r2SCAN gives Al₃IrMg₂ (#194) a lattice constant a of 5.225 Å and a c of 8.436 Å.

r2SCAN gives V substituting for Mo in a sheet of MoTe2 (1 in 12) a lattice constant a of 3.562 Å, a vertical height h between the lowest and highest atoms of 3.592 Å, a mean distance between the dopant and its 6 nearest neighbours of 2.686 Å and an areal strain based on area per atom of -0.011 %.

HSE06 predicts that the point defect Cl_N in pyrite-type SiN₂ (on 1 of 16 sublattice sites) has a lattice constant a of 4.517 Å, an average distance from the dopant atom to the nearest neighboring atom of 2.028 Å and a volume change per atom of 6.800 %.

r2SCAN gives the point defect Hf_Ta in Mo₆VTa (#123) (on 1 of 4 sublattice sites) a lattice constant a of 4.455 Å, a c of 6.307 Å, a mean distance between the dopant and its 8 nearest neighbours of 2.771 Å and a volume change per atom of 0.483 %.

r2SCAN gives the point defect S_Se (site 2 of 3) in Zn₅CdSe₃Te₃ (#8) (on 1 of 9 sublattice sites) a lattice constant a of 15.66 Å, a length of lattice vector b of 4.208 Å, a c of 9.962 Å, a mean distance between the dopant and its 4 nearest neighbours of 2.458 Å and a volume change per atom of -0.743 %.

r2SCAN+D3(BJ) gives Bi₂Sc₂Sb₂Te₉ (#8) a lattice constant a of 21.08 Å, a length of lattice vector b of 4.234 Å, a c of 14.43 Å, a crystal density of 6.394 g/cm3, a mean distance to the closest neighbouring atom of 2.938 Å and a conventional unit cell angle β of 130.0 °.

r2SCAN predicts that Pd₃NbMg₂ (#123) has a lattice constant a of 2.943 Å, a c of 10.90 Å, a crystal density of 8.101 g/cm3, a mean distance to the closest neighbouring atom of 2.746 Å and a minimum interatomic distance of 2.725 Å.

PBEsol predicts that the point defect Ir_Ru in NiRu₂Ba₃O₉ (#164) (on 1 of 4 sublattice sites) (remark: not the ground state; doubtful) has a lattice constant a of 5.624 Å, a c of 6.900 Å, a mean distance between the dopant and its 6 nearest neighbours of 1.964 Å and a volume change per atom of 0.255 %.

r2SCAN gives Ti substituting for Hf in Be17Hf2 (R-3m) (1 in 4) a lattice constant a of 7.438 Å, a c of 10.85 Å, a mean distance between the dopant and its 19 nearest neighbours of 2.721 Å and a volume change per atom of -1.191 %.

r2SCAN predicts that Bi₃TiBa (#194) has a lattice constant a of 7.596 Å, a c of 6.406 Å, a crystal density of 8.426 g/cm3, a mean distance to the closest neighbouring atom of 3.036 Å and a minimum interatomic distance of 2.847 Å.

HSE06 predicts that thortveitite-type Ca₂As₂O₇ has a lattice constant a of 7.056 Å, a length of lattice vector b of 9.357 Å, a c of 4.930 Å, a crystal density of 3.563 g/cm3, a mean distance to the closest neighbouring atom of 1.791 Å and a conventional unit cell angle β of 101.6 °.

HSE06 gives the point defect Rb_Sr (6-fold site) in MoSr₂O₅ (#12) (on 1 of 8 sublattice sites) a lattice constant a of 12.73 Å, a length of lattice vector b of 6.422 Å, a c of 7.179 Å, a mean distance between the dopant and its 6 nearest neighbours of 2.855 Å and a volume change per atom of 3.084 %.

r2SCAN gives Al₂ScSi (#123) a lattice constant a of 3.937 Å and a c of 4.257 Å.

r2SCAN predicts that the point defect F_O in Hg₂OCl (#2) (on 1 of 8 sublattice sites) has a lattice constant a of 6.098 Å, a length of lattice vector b of 6.857 Å, a c of 9.568 Å, a mean distance between the dopant and its 4 nearest neighbours of 2.521 Å and a volume change per atom of 2.778 %.

r2SCAN gives the point defect S_Se in Ti₃Se (#1) (on 1 of 8 sublattice sites) a lattice constant a of 5.004 Å, a length of lattice vector b of 7.600 Å, a c of 7.596 Å, a mean distance between the dopant and its 9 nearest neighbours of 2.560 Å and a volume change per atom of -0.943 %.

r2SCAN predicts that Nb substituting for Ni in Ni2SiO4 (Fd-3m) (1 in 8) has a lattice constant a of 8.137 Å, a mean distance between the dopant and its 6 nearest neighbours of 2.096 Å and a volume change per atom of 3.569 %.

r2SCAN predicts that perovskite VScO₃ has a lattice constant a of 5.459 Å, a length of lattice vector b of 7.399 Å, a c of 5.041 Å, a crystal density of 4.694 g/cm3, a mean distance to the closest neighbouring atom of 1.984 Å and a minimum interatomic distance of 1.946 Å. As measured, it has a = 5.401, b = 7.501, c = 5.071 Å (295 K, on the paper's own axes).

r2SCAN predicts that the point defect Cd_In in InIr₄Ti₃ (#123) (on 1 of 4 sublattice sites) has a lattice constant a of 4.151 Å, a c of 7.099 Å, a mean distance between the dopant and its 12 nearest neighbours of 2.828 Å and a volume change per atom of -0.154 %.

PBEsol gives a (010)-oriented film of InPt₅ (≈12-Å-thick layer) a lattice constant a of 3.945 Å, a length of lattice vector b of 3.993 Å, a mean distance to the closest neighbouring atom of 2.756 Å and a vertical height h between the lowest and highest atoms of 9.823 Å.

r2SCAN predicts that AgSrP (#194) has a lattice constant a of 4.407 Å and a c of 8.317 Å. Measurements on it find a = 4.409 Å (X-ray diffraction).

r2SCAN gives Mn2Cr3GaS8 (R-3m) a lattice constant a of 7.152 Å and a c of 17.59 Å.

r2SCAN gives the point defect C_O in SnLaO (#129) (on 1 of 8 sublattice sites) a lattice constant a of 4.136 Å, a c of 8.489 Å, a mean distance between the dopant and its 4 nearest neighbours of 2.374 Å and a volume change per atom of 3.187 %.

r2SCAN gives the point defect P_C (next to 3 Hf and 3 Nb) in Nb₂TaHfC₄ (#160) (on 1 of 16 sublattice sites) a lattice constant a of 3.220 Å, a c of 31.56 Å, a mean distance between the dopant and its 6 nearest neighbours of 2.438 Å and a volume change per atom of 2.765 %.

r2SCAN predicts that the point defect Na_Al (site 2 of 2) in D022 Al₃Nb (#139) (dopant: Na, 2.08%) has a lattice constant a of 3.837 Å, a c of 8.635 Å, a mean distance between the dopant and its 12 nearest neighbours of 2.865 Å and a volume change per atom of 0.823 %.